[r2SCAN] Pt7Hf6ScGe7 (R3, no. 146): E_form = -0.8 eV/atom
[r2SCAN] V3C2 (R-3c, no. 167): E_form = -0.6 eV/atom
[r2SCAN] Al6Mg3Si2C8 (P21/c, no. 14): E_form = -0.2 eV/atom
[r2SCAN] NiLaSb (P63/mmc, no. 194): E_form = -1.0 eV/atom
[r2SCAN] orthorhombic Ca2Si (Pnma): E_form = -0.5 eV/atom; vs experiment: formation enthalpy -168 kJ/mol (powder, 298 K, Knudsen effusion mass spectrometry and microbalance)
[r2SCAN] W7KSi6N18 (C2/m, no. 12): E_form = -0.9 eV/atom
[r2SCAN] Ca3Y2SiS4 (C2/m): E_form = -2.0 eV/atom
[r²SCAN+rVV10] SnHgCu2Te2Se2 (C2, no. 5): E_form = -0.2 eV/atom
[r²SCAN+rVV10] In4Ga3O13As (R-3, no. 148): E_form = -1.9 eV/atom
[r2SCAN] IrNiSi4 (P4/mmm, no. 123): E_form = -0.2 eV/atom
[r²SCAN+rVV10] GaCr3Te8 (P-3m1): E_form = -0.3 eV/atom
[r²SCAN-L] Pt4HgTe3 (Pm, no. 6): E_form = -0.2 eV/atom
[r²SCAN+rVV10] Sn7HgS8 (Pmc21, no. 26): E_form = -0.4 eV/atom
[r2SCAN] Ca2ScTaO6 (P21/c): E_form = -3.5 eV/atom
[r²SCAN+rVV10] AlCuCOCl4 (P-1, no. 2): E_form = -1.3 eV/atom
[r2SCAN] PdGe64 (R-3m, no. 166): E_form = 0.0 eV/atom
[vdW-DF3-opt2] ordered MoSe0.5S1.5 (P3m1, no. 156): E_form = -0.9 eV/atom
[r2SCAN] Be4Zn3O7 (Cmc21, no. 36): E_form = -2.4 eV/atom
[PBEsol] Sr15AcCr15AtO64 (P1): E_form = -2.4 eV/atom
[r²SCAN+rVV10] tantalum trisulphide (P21/m, no. 11): E_form = -0.8 eV/atom
[r2SCAN] Ag2Pd5Mg (P2/m, no. 10): E_form = -0.3 eV/atom
[r2SCAN] TlCu3Al4O12 (Im-3): E_form = -2.0 eV/atom
[r²SCAN+rVV10] Lu2BaSe4 (Pnma, no. 62): E_form = -2.2 eV/atom
[r²SCAN+rVV10] TiAl2Se4 (P-3m1, no. 164): E_form = -1.0 eV/atom
[r2SCAN] ZnCu4Sc (F-43m, no. 216): E_form = -0.2 eV/atom
[r²SCAN+rVV10] InCuLa2S5 (Cmc21, no. 36): E_form = -1.7 eV/atom
[r2SCAN] epsilon-SnCu3 (Cmcm, no. 63): E_form = 0.0 eV/atom; vs experiment: SnCu3 (orthorhombic Cu3Ti type, Pmmn): formation enthalpy -32.8 kJ/mol, or -0.085 eV/atom
[r2SCAN] MnSiTe3 (P-31m, no. 162): E_form = -0.3 eV/atom
[r2SCAN] Hf5S8 (R-3m, no. 166): E_form = -1.8 eV/atom
[r²SCAN+rVV10] SnCaSe2 (Imma, no. 74): E_form = -1.4 eV/atom
[r2SCAN] V2Gd2O2Se3 (C2/m, no. 12): E_form = -2.3 eV/atom
[r²SCAN+U] Mo2RhScO8 (Immm, no. 71): E_form = -2.2 eV/atom